Q: What does HSEsol give for AgS₂Y in R3m?
A: The onset of strong absorption (10 per μm) is 3.364 eV, the reflectance at 589 nm is 20.25 %, the refractive index at 589 nm is 2.636, the extinction coefficient at 589 nm is 0.000, the refractive index at 193 nm is 2.673 and the extinction coefficient at 193 nm is 1.385.

Task: estimate the HSE06 hybrid DFT result for MgSe₂Sn in Pmmn (remark: doubtful).
Answer: onset of strong absorption (10 per μm) 1.662 eV and extinction coefficient at 589 nm 0.695

Q: What does HSE06 hybrid DFT give for PbSrSbBr in R3m?
A: The onset of strong absorption (10 per μm) is 2.102 eV, the reflectance at 589 nm is 32.65 %, the refractive index at 589 nm is 3.600, the extinction coefficient at 589 nm is 0.472, the refractive index at 193 nm is 0.672 and the extinction coefficient at 193 nm is 1.430.

When unstrained Cu2ZnGeS4 (I-4) is measured, the refractive index is 2.65 (at 886 nm, variable-angle spectroscopic ellipsometry).
Task: estimate the HSE06 hybrid DFT result for CZGS in Ama2 (-3% equibiaxial strain in (001)) (remark: doubtful: the cell may not be fully relaxed).
Answer: onset of strong absorption (10 per μm) 2.946 eV, reflectance at 589 nm 21.69 %, refractive index at 589 nm 2.739, extinction coefficient at 589 nm 0.098, refractive index at 193 nm 2.604 and extinction coefficient at 193 nm 1.302

Q: What does HSE06 hybrid DFT give for CsCuSe in P6₃/mmc?
A: The onset of strong absorption (10 per μm) is 2.627 eV, the reflectance at 589 nm is 19.39 %, the refractive index at 589 nm is 2.552, the extinction coefficient at 589 nm is 0.217, the refractive index at 193 nm is 1.948 and the extinction coefficient at 193 nm is 1.011.

Task: estimate the r2SCAN+D3(BJ) result for AlGaSe₂ in P-6m2 (-3% biaxial strain in (0001), no Poisson relaxation).
Answer: onset of strong absorption (10 per μm) 3.112 eV, reflectance at 589 nm 24.10 %, refractive index at 589 nm 2.929, extinction coefficient at 589 nm 0.000, refractive index at 193 nm 2.055 and extinction coefficient at 193 nm 2.295

Q: What does HSE06 hybrid DFT give for AgBaPSr in F-43m?
A: The onset of strong absorption (10 per μm) is 0.920 eV, the reflectance at 589 nm is 36.91 %, the refractive index at 589 nm is 2.018, the extinction coefficient at 589 nm is 1.920, the refractive index at 193 nm is 1.644 and the extinction coefficient at 193 nm is 1.613.

Q: What does r2SCAN0 give for B20 RuGe in P213 (-0.75% uniaxial strain along [001]) (remark: doubtful)?
A: The onset of strong absorption (10 per μm) is 1.353 eV, the reflectance at 589 nm is 46.35 %, the refractive index at 589 nm is 4.832, the extinction coefficient at 589 nm is 1.418, the refractive index at 193 nm is 2.729 and the extinction coefficient at 193 nm is 2.196.

Q: What does rev-vdW-DF2 give for I₂SeSr₂ in P-3m1 (in the Sr₂TeI₂ lattice)?
A: The onset of strong absorption (10 per μm) is 3.555 eV, the reflectance at 589 nm is 14.59 %, the refractive index at 589 nm is 2.236, the extinction coefficient at 589 nm is 0.000, the refractive index at 193 nm is 1.991 and the extinction coefficient at 193 nm is 1.608.

Task: estimate the Hartree-Fock result for Ba₃CdO₄ in Amm2.
Answer: onset of strong absorption (10 per μm) 9.881 eV, reflectance at 589 nm 5.836 %, refractive index at 589 nm 1.637, extinction coefficient at 589 nm 0.000, refractive index at 193 nm 1.723 and extinction coefficient at 193 nm 0.000

Measurements on unstrained MoO3 (Pnma) find a refractive index of 2.3.
Task: estimate the r2SCAN+rVV10 result for molybdic oxide-II in P2₁/m (applied [100]–[010] shear of +1.5%).
Answer: onset of strong absorption (10 per μm) 3.388 eV, reflectance at 589 nm 20.49 %, refractive index at 589 nm 2.654, extinction coefficient at 589 nm 0.000, refractive index at 193 nm 1.599 and extinction coefficient at 193 nm 1.305

In the lab, unstrained SiO2 (moganite, C2/c) shows a refractive index of 1.52 (at 589 nm, mean index).
Q: What does MVS give for coesite (silicon dioxide) (+2% equibiaxial strain in (100))?
A: The onset of strong absorption (10 per μm) is 8.754 eV, the reflectance at 589 nm is 4.635 %, the refractive index at 589 nm is 1.549, the extinction coefficient at 589 nm is 0.000, the refractive index at 193 nm is 1.668 and the extinction coefficient at 193 nm is 0.000.

Task: estimate the SCAN0 result for Ba₂H₂S in I4/mmm (in the Ra₂SH₂ lattice).
Answer: onset of strong absorption (10 per μm) 4.834 eV, reflectance at 589 nm 11.19 %, refractive index at 589 nm 2.005, extinction coefficient at 589 nm 0.000, refractive index at 193 nm 2.776 and extinction coefficient at 193 nm 1.052

Q: What does r2SCAN meta-GGA give for Cs₃FS in Pm-3m?
A: The onset of strong absorption (10 per μm) is 3.278 eV, the reflectance at 589 nm is 11.55 %, the refractive index at 589 nm is 2.030, the extinction coefficient at 589 nm is 0.000, the refractive index at 193 nm is 1.481 and the extinction coefficient at 193 nm is 0.502.

Task: estimate the r2SCAN+rVV10 result for Al₄As₃Sb in I-42m.
Answer: onset of strong absorption (10 per μm) 2.853 eV, reflectance at 589 nm 29.98 %, refractive index at 589 nm 3.420, extinction coefficient at 589 nm 0.034, refractive index at 193 nm 1.226 and extinction coefficient at 193 nm 2.657

Q: What does r2SCAN meta-GGA give for Cs5AuO2Te in P4/mmm?
A: The onset of strong absorption (10 per μm) is 2.719 eV, the reflectance at 589 nm is 12.84 %, the refractive index at 589 nm is 2.116, the extinction coefficient at 589 nm is 0.022, the refractive index at 193 nm is 1.451 and the extinction coefficient at 193 nm is 0.924.

Task: estimate the HSE06 hybrid DFT result for Cd₅S₄Se in I4/m (+2% uniaxial deformation along [001], cell otherwise fixed).
Answer: onset of strong absorption (10 per μm) 3.091 eV, reflectance at 589 nm 25.12 %, refractive index at 589 nm 3.010, extinction coefficient at 589 nm 0.005, refractive index at 193 nm 1.652 and extinction coefficient at 193 nm 1.976

Task: estimate the r2SCAN meta-GGA result for Rb₂SeSnTe in P2₁/m (remark: doubtful).
Answer: onset of strong absorption (10 per μm) 1.779 eV and reflectance at 589 nm 26.31 %

As measured, unstrained WSe2 (P63/mmc) has a refractive index of 4.5.
Task: estimate the rev-vdW-DF2 result for 2H-tungsten(IV) selenide (applied [1-100]–[11-20] shear of +2.25%).
Answer: onset of strong absorption (10 per μm) 1.814 eV, reflectance at 589 nm 44.27 %, refractive index at 589 nm 4.787, extinction coefficient at 589 nm 0.931, refractive index at 193 nm 1.643 and extinction coefficient at 193 nm 2.364

Q: What does HSE06 hybrid DFT give for Ca₃CrO₆ in R3?
A: The onset of strong absorption (10 per μm) is 2.258 eV, the reflectance at 589 nm is 28.62 %, the refractive index at 589 nm is 3.297, the extinction coefficient at 589 nm is 0.105, the refractive index at 193 nm is 1.494 and the extinction coefficient at 193 nm is 1.324.

Q: What does r2SCAN meta-GGA give for CaI₆K₂Pb in Fm-3m?
A: The onset of strong absorption (10 per μm) is 3.720 eV, the reflectance at 589 nm is 12.26 %, the refractive index at 589 nm is 2.078, the extinction coefficient at 589 nm is 0.000, the refractive index at 193 nm is 1.948 and the extinction coefficient at 193 nm is 0.959.

Q: What does DFT (PBEsol) give for Al₂AsGa₂P₃ in P3m1?
A: The onset of strong absorption (10 per μm) is 2.644 eV, the reflectance at 589 nm is 33.95 %, the refractive index at 589 nm is 3.790, the extinction coefficient at 589 nm is 0.085, the refractive index at 193 nm is 1.196 and the extinction coefficient at 193 nm is 2.745.

Q: What does DFT (PBEsol) give for SeTe₇Zn₈ in Pmm2 (applied [100]–[001] shear of +2.4%)?
A: The onset of strong absorption (10 per μm) is 2.402 eV, the reflectance at 589 nm is 31.46 %, the refractive index at 589 nm is 3.535 and the refractive index at 193 nm is 1.451.

Task: estimate the HSE06 hybrid DFT result for BaO₂Sn in Pmmn.
Answer: onset of strong absorption (10 per μm) 2.172 eV, reflectance at 589 nm 22.42 %, refractive index at 589 nm 2.782, extinction coefficient at 589 nm 0.201, refractive index at 193 nm 2.131 and extinction coefficient at 193 nm 0.932

Task: estimate the HSE06+D3 result for Ga5H9 in I4mm (at 0.5 GPa).
Answer: onset of strong absorption (10 per μm) 3.744 eV, reflectance at 589 nm 12.60 %, refractive index at 589 nm 2.101, extinction coefficient at 589 nm 0.000, refractive index at 193 nm 1.809 and extinction coefficient at 193 nm 1.279

As measured, BiF3 (phase not stated) at ambient pressure has a refractive index of 1.74 (at 589 nm).
Task: estimate the HSE06 hybrid DFT result for bismuth fluoride in P6₃/mmc (at 7.5 gigapascals).
Answer: onset of strong absorption (10 per μm) 7.018 eV, reflectance at 589 nm 8.320 %, refractive index at 589 nm 1.811, extinction coefficient at 589 nm 0.000, refractive index at 193 nm 2.300 and extinction coefficient at 193 nm 0.000

Experimentally, unstrained KCdF3 (Pnma) has a refractive index of 1.46 (at 589 nm).
Task: estimate the DFT (PBEsol) result for cubic potassium cadmium trifluoride (in the RbCdF₃ lattice).
Answer: onset of strong absorption (10 per μm) 5.042 eV, reflectance at 589 nm 4.676 %, refractive index at 589 nm 1.552, extinction coefficient at 589 nm 0.000, refractive index at 193 nm 1.663 and extinction coefficient at 193 nm 0.556

Q: What does DFT (PBEsol) give for AsMgP in C222 (applied [001]–[010] shear of +2.25%)?
A: The onset of strong absorption (10 per μm) is 1.968 eV, the reflectance at 589 nm is 40.20 %, the refractive index at 589 nm is 4.371, the extinction coefficient at 589 nm is 0.623, the refractive index at 193 nm is 1.215 and the extinction coefficient at 193 nm is 2.436.

Task: estimate the evGW@r2SCAN result for Sc2Ge2O5 in P-3m1.
Answer: onset of strong absorption (10 per μm) 1.828 eV, reflectance at 589 nm 22.52 %, refractive index at 589 nm 2.671, extinction coefficient at 589 nm 0.560, refractive index at 193 nm 2.540 and extinction coefficient at 193 nm 1.789

Experiment gives unstrained Al4CO4 (orthorhombic) a refractive index of 2.01 (at 589 nm, greatest principal value).
Task: estimate the v2-sregTM result for aluminium tetraoxycarbide in Cmc2₁ (+1% uniaxial deformation along [100], cell otherwise fixed).
Answer: onset of strong absorption (10 per μm) 5.157 eV, reflectance at 589 nm 9.383 %, refractive index at 589 nm 1.883, extinction coefficient at 589 nm 0.000, refractive index at 193 nm 2.361 and extinction coefficient at 193 nm 0.804

Task: estimate the HSE06 hybrid DFT result for HLaSe in P-6m2.
Answer: onset of strong absorption (10 per μm) 3.792 eV, reflectance at 589 nm 21.72 %, refractive index at 589 nm 2.746, extinction coefficient at 589 nm 0.000, refractive index at 193 nm 2.567 and extinction coefficient at 193 nm 2.311

Q: What does HSE06 hybrid DFT give for AsB₄BiSb₂ in Amm2 (+1.6% biaxial strain in (001), no Poisson relaxation)?
A: The onset of strong absorption (10 per μm) is 3.107 eV, the reflectance at 589 nm is 30.23 %, the refractive index at 589 nm is 3.442, the extinction coefficient at 589 nm is 0.038, the refractive index at 193 nm is 2.284 and the extinction coefficient at 193 nm is 3.147.